{"compound": "Al6As5P", "space_group": "Cm", "system": "(010) surface plane, 18.1 Å slab", "method": "HSE06@PBE", "calculated energy gap [eV]": 1.65}
{"compound": "In5AlAsNSb4", "space_group": "Pm", "method": "PBE+D3", "calculated energy gap [eV]": 0.00}
{"compound": "FeC2N2S2", "space_group": "C2/m", "experiment": "band gap = 3.2 eV (powder, diffuse reflectance)", "method": "rev-vdW-DF2", "calculated energy gap [eV]": 0.00}
{"compound": "silica", "system": "thin (001)-oriented layer, approximately 8 Å thick, with Hf on the outermost Si sites", "method": "hybrid DFT (HSE06)", "calculated energy gap [eV]": 2.15}
{"compound": "Pb2GeSiO8", "space_group": "Pmmm", "method": "hybrid DFT (HSE06)", "calculated energy gap [eV]": 0.73}
{"compound": "GeSiN2O", "space_group": "P21", "method": "GW (G0W0 from PBE)", "calculated energy gap [eV]": 5.95}
{"compound": "AlH3", "space_group": "Pnnm", "experiment": "AlH3 (R-3c): optical gap = 3.72 eV (powder, UV-vis diffuse reflectance absorption edge)", "method": "HSE06@PBE", "calculated energy gap [eV]": 4.23}
{"compound": "Zr2PtSe2S4", "system": "two-dimensional crystal", "method": "DFT (r2SCAN)", "calculated energy gap [eV]": 1.41}
{"compound": "Hg6MgZnS6Se2", "space_group": "Cm", "method": "hybrid DFT (HSE06)", "calculated energy gap [eV]": 1.00}
{"compound": "WReS4", "system": "two-dimensional crystal", "method": "SCAN", "calculated energy gap [eV]": 0.00}
{"compound": "Hf3SnGe2Si2O16", "space_group": "C2", "method": "PBE0@PBE", "calculated energy gap [eV]": 5.70}
{"compound": "Ga2PAs", "space_group": "C2/m", "system": "(001) surface, 20.0 Å film", "experiment": "bulk Ga2PAs (alloy, F-43m): band gap = 2.0 eV (300 K)", "method": "PBE+D3(BJ)", "calculated energy gap [eV]": 0.00}
{"compound": "Ge3Si3N8", "space_group": "Pm", "method": "HSEsol", "calculated energy gap [eV]": 4.82}
{"compound": "CuPt-ordered GaAlAs2", "system": "(11-20) surface plane, 8.0 Å slab", "method": "hybrid DFT (HSE06)", "calculated energy gap [eV]": 1.68}
{"compound": "wurtzite BeO", "space_group": "P63mc", "system": "(10-10) surface, 9.3 Å film", "experiment": "bulk BeO (P63mc): band gap = 10.59 eV (ground-state structure, not zinc-blende; at Γ)", "method": "PBE0@PBE", "calculated energy gap [eV]": 8.03}
{"compound": "Ga5AlP6", "space_group": "Cm", "system": "(010) surface plane, 5.8 Å slab", "method": "DFT (PBE)", "calculated energy gap [eV]": 0.40}